{"compound": "Y3Zn2Si", "space_group": "P4/mmm", "method": "DFT-r2SCAN", "ρ_calc [g/cm³]": 5.285, "mean distance to the closest neighbouring atom [angstrom]": 3.037, "cell parameter a [angstrom]": 3.542, "length of lattice vector c [angstrom]": 10.66, "mean bond length between the Si site and its 8 nearest neighbours [angstrom]": 3.054}
{"compound": "InBr", "space_group": "Fm-3m", "experimental value": "InBr (orthorhombic, Cmcm): density 4.96 g/cm³ (298 K)", "method": "DFT-r2SCAN", "ρ_calc [g/cm³]": 4.445, "mean distance to the closest neighbouring atom [angstrom]": 3.313, "cell parameter a [angstrom]": 6.626, "mean bond length between the In site and its 6 nearest neighbours [angstrom]": 3.313}
{"compound": "SrBi2In2O7", "space_group": "R32", "method": "DFT-r2SCAN", "ρ_calc [g/cm³]": 6.053, "mean distance to the closest neighbouring atom [angstrom]": 2.092, "cell parameter a [angstrom]": 5.747, "length of lattice vector c [angstrom]": 24.38, "mean bond length between the In site and its 4 nearest neighbours [angstrom]": 2.048}
{"compound": "K2ThSnSe3S", "space_group": "Pm", "method": "DFT-r2SCAN", "ρ_calc [g/cm³]": 4.742, "mean distance to the closest neighbouring atom [angstrom]": 2.989, "cell parameter a [angstrom]": 7.572, "unit-cell parameter b [angstrom]": 4.312, "length of lattice vector c [angstrom]": 7.864, "cell angle beta (conventional cell) [°]": 107.9}
{"compound": "AgCu3O2", "space_group": "P2", "method": "DFT-r2SCAN", "ρ_calc [g/cm³]": 6.542, "mean distance to the closest neighbouring atom [angstrom]": 1.873, "cell parameter a [angstrom]": 4.372, "unit-cell parameter b [angstrom]": 4.224, "length of lattice vector c [angstrom]": 9.173, "cell angle beta (conventional cell) [°]": 98.00}
{"compound": "MgIn2Se4", "space_group": "I-42m", "method": "DFT-r2SCAN", "ρ_calc [g/cm³]": 4.710, "mean distance to the closest neighbouring atom [angstrom]": 2.589, "cell parameter a [angstrom]": 5.816, "length of lattice vector c [angstrom]": 11.88, "mean bond length between the In site and its 4 nearest neighbours [angstrom]": 2.608}
{"compound": "Th4N4Cl3F", "space_group": "Cm", "method": "DFT-r2SCAN", "ρ_calc [g/cm³]": 6.872, "mean distance to the closest neighbouring atom [angstrom]": 2.522, "cell parameter a [angstrom]": 19.36, "unit-cell parameter b [angstrom]": 4.012, "length of lattice vector c [angstrom]": 6.946, "cell angle beta (conventional cell) [°]": 96.26}
{"compound": "ReGa", "space_group": "P2_13", "method": "DFT-r2SCAN", "ρ_calc [g/cm³]": 14.56, "mean distance to the closest neighbouring atom [angstrom]": 2.451, "cell parameter a [angstrom]": 4.887, "mean bond length between the Ga site and its 13 nearest neighbours [angstrom]": 2.804}
{"compound": "Ag2FeSiS4", "space_group": "Fmm2", "experimental value": "Ag2FeSiS4 (monoclinic): density 4.242 g/cm³ (single crystal, calculated from X-ray cell)", "method": "DFT-PBEsol", "ρ_calc [g/cm³]": 4.497, "mean distance to the closest neighbouring atom [angstrom]": 2.257, "cell parameter a [angstrom]": 7.384, "unit-cell parameter b [angstrom]": 7.387, "length of lattice vector c [angstrom]": 11.59, "mean bond length between the Si site and its 4 nearest neighbours [angstrom]": 2.160}
{"compound": "Al2Ru", "space_group": "P4/mmm", "experimental value": "Al2Ru (Fddd): density 6.206 g/cm³ (X-ray)", "method": "DFT-PBEsol", "ρ_calc [g/cm³]": 6.208, "mean distance to the closest neighbouring atom [angstrom]": 2.571, "cell parameter a [angstrom]": 3.125, "length of lattice vector c [angstrom]": 8.494, "mean bond length between the Ru site and its 12 nearest neighbours [angstrom]": 2.729}
{"compound": "tetradymite-type Hf2PTe2", "space_group": "R-3m", "experimental value": "a = 3.795, c = 29.14 Å (powder X-ray diffraction)", "method": "r2SCAN+D3(BJ)", "ρ_calc [g/cm³]": 8.675, "mean distance to the closest neighbouring atom [angstrom]": 2.715, "cell parameter a [angstrom]": 3.800, "length of lattice vector c [angstrom]": 29.54, "mean bond length between the Te site and its 3 nearest neighbours [angstrom]": 2.868}
{"compound": "Ga2CS", "space_group": "I-42d", "system": "-1.2% (100) biaxial strain", "method": "DFT-r2SCAN", "ρ_calc [g/cm³]": 4.895, "εzz (z normal to the (100) plane) [%]": 1.065}
{"compound": "MgCd3Se4", "space_group": "P-43m", "method": "DFT-r2SCAN", "ρ_calc [g/cm³]": 4.979, "mean distance to the closest neighbouring atom [angstrom]": 2.607, "cell parameter a [angstrom]": 6.091, "mean bond length between the Se site and its 4 nearest neighbours [angstrom]": 2.638}
{"compound": "Mn2C", "space_group": "I4/mcm", "method": "DFT-r2SCAN", "ρ_calc [g/cm³]": 7.162, "mean distance to the closest neighbouring atom [angstrom]": 2.167, "cell parameter a [angstrom]": 4.999, "length of lattice vector c [angstrom]": 4.523, "mean bond length between the Mn site and its 4 nearest neighbours [angstrom]": 2.167}
{"compound": "CaIrMnSi2", "space_group": "I-4m2", "method": "DFT-r2SCAN", "ρ_calc [g/cm³]": 6.904, "mean distance to the closest neighbouring atom [angstrom]": 2.544, "cell parameter a [angstrom]": 3.989, "length of lattice vector c [angstrom]": 10.38, "mean bond length between the Mn site and its 4 nearest neighbours [angstrom]": 2.410}
{"compound": "Sc6Pd3Li2Ag", "space_group": "Immm", "method": "DFT-r2SCAN", "ρ_calc [g/cm³]": 5.290, "mean distance to the closest neighbouring atom [angstrom]": 2.860, "cell parameter a [angstrom]": 4.690, "unit-cell parameter b [angstrom]": 6.713, "length of lattice vector c [angstrom]": 14.17, "average nearest-neighbor distance around Ag (CN = 8) [angstrom]": 2.887}